{"formula": "FeTi2Si2", "sg": "P4/mbm", "case": "(100) surface, 9.0 Å film", "xc": "r²SCAN+rVV10", "remark": "doubtful", "E_vac − E_F [eV]": 4.11}
{"formula": "Mg3Ga2Al", "sg": "Ibam", "xc": "r²SCAN+SOC", "density of electronic states g(E) within roughly 0.4 eV on either side of the Fermi level [states/eV per atom]": 0.295}
{"formula": "Sc2FePt", "case": "(110) film, about 11 Å thick, with Ru for the outermost Fe", "xc": "GGA-PBEsol", "calculated energy band gap [eV]": 0.00}
{"formula": "rhombohedral Cu1 O1 S1 Sc1", "sg": "No. 166", "case": "N_O, 1 of 8 replaced", "xc": "r²SCAN", "energy of substitution [eV]": 3.93}
{"formula": "tetragonal Al1 Nb1 Ni2", "sg": "No. 123", "xc": "optB88-vdW", "density of electronic states g(E) within roughly 0.4 eV on either side of the Fermi level [states/eV per atom]": 0.693}
{"formula": "orthorhombic Mg1 Pd4 Pt1", "sg": "No. 65", "xc": "r²SCAN", "lattice constant a [Å]": 3.921, "length of lattice vector b [Å]": 11.71, "unit cell dimension c [Å]": 3.936, "ρ [g/cm^3]": 11.86, "nearest-neighbor distance averaged over all atoms [Å]": 2.753, "separation of the closest pair of atoms [Å]": 2.748}
{"formula": "MgZn2S3", "sg": "Cmc21", "case": "(100) surface, 17.4 Å film", "xc": "GGA-PBEsol", "IP [eV]": 6.45}
{"formula": "tetragonal Co2 Sb2 Sr1", "sg": "No. 139", "xc": "GGA-PBEsol", "polycrystalline shear wave velocity [km/s]": 2.322, "θ_D from the mean sound velocity [K]": 282.0}
{"formula": "hexagonal Au1 Ge1 La1", "sg": "No. 187", "case": "As_Ge, 1 of 12 replaced", "xc": "r²SCAN", "density of electronic states g(E) within roughly 0.4 eV on either side of the Fermi level [states/eV per atom]": 0.526}
{"formula": "monoclinic Co3 Ge1 Si3", "sg": "No. 8", "xc": "HSE", "calculated energy band gap [eV]": 0.00}
{"formula": "rhombohedral Al1 Cu1 F6", "sg": "No. 148", "xc": "SevenNet-l3i5 (machine-learned potential)", "lowest q = 0 optical phonon frequency ν_opt (minus sign if imaginary) [1/cm]": 131.5}
{"formula": "Fe3Ge", "sg": "Fm-3m", "case": "Ni substituting for Fe (next to 4 Fe and 4 Ge), 1 in 24", "xc": "rVV10", "remark": "doubtful: it includes the strain energy of another functional's geometry", "energy of substitution [eV]": -0.17}
{"formula": "trigonal O2 S1 Sm2", "sg": "No. 164", "xc": "GGA-PBEsol", "lattice constant a [Å]": 3.844, "unit cell dimension c [Å]": 6.610, "ρ [g/cm^3]": 7.160, "nearest-neighbor distance averaged over all atoms [Å]": 2.417, "separation of the closest pair of atoms [Å]": 2.299, "measured": "a = 3.893 Å (powder XRD), density 6.9 g/cm³ (hexagonal)"}
{"formula": "cubic Mn3 Mo1 V4", "sg": "No. 229", "xc": "GGA-PBEsol", "atomic volume [Å³/atom]": 12.1}
{"formula": "monoclinic ordered Sc0.375In0.375Ga0.25N", "sg": "No. 10", "xc": "r²SCAN", "calculated max. energy gap near E_F [eV]": 1.742, "calculated HOMO-LUMO gap [eV]": 1.742}
{"formula": "rhombohedral Ge1 Ni1 Sr2", "sg": "No. 160", "case": "Al_Ge, 1 of 7 replaced", "xc": "BLYP", "density of electronic states g(E) within roughly 0.4 eV on either side of the Fermi level [states/eV per atom]": 0.794}
{"formula": "tetragonal Au6 Mg1 Pd1(1 0 0) surface", "sg": "No. 139", "case": "t_film = 4.0 Å", "xc": "HSE", "remark": "doubtful: it includes the strain energy of another functional's geometry", "E_surf [J m-2]": 1.13}
{"formula": "Nb4Pd7Pt5", "sg": "Cm", "xc": "PET-OMat-S (machine-learned potential)", "K_0 [GPa]": 219}
{"formula": "TaCo6Al5", "sg": "Cmmm", "case": "(010) surface, 12.2 Å film", "xc": "HSE", "density of electronic states g(E) within roughly 0.2 eV on either side of the Fermi level [states/eV per atom]": 0.289, "spin polarization P close to the Fermi level [%]": 2.78, "largest local magnetic moment (spin contribution) [μ_B]": 1.435}
{"formula": "orthorhombic Nb1 Rh1 Si1", "sg": "No. 62", "xc": "optB88-vdW", "density of electronic states g(E) within roughly 0.4 eV on either side of the Fermi level [states/eV per atom]": 0.433}
{"formula": "tetragonal Ir2 Ni1(1 0 1) surface", "sg": "No. 139", "case": "t_film = 10.4 Å", "xc": "vdW-DF-cx", "E_surf [J m-2]": 3.42}
{"formula": "Sr2Ti2AsSbOF2", "sg": "I4mm", "xc": "GGA-PBEsol", "calculated energy band gap [eV]": 0.00}
{"formula": "cubic ordered Mg0.5Zn0.5Ag(1 1 0) surface", "sg": "No. 225", "case": "t_film = 11.3 Å", "xc": "HSE", "remark": "doubtful: it includes the strain energy of another functional's geometry", "E_surf [J m-2]": 0.91}
{"formula": "MgCd2Zn3Te6", "sg": "Pm", "case": "neutral Te vacancy (site 4 of 6), 24-atom cell, from the pure elements", "xc": "HSE", "formation energy [eV]": 2.88}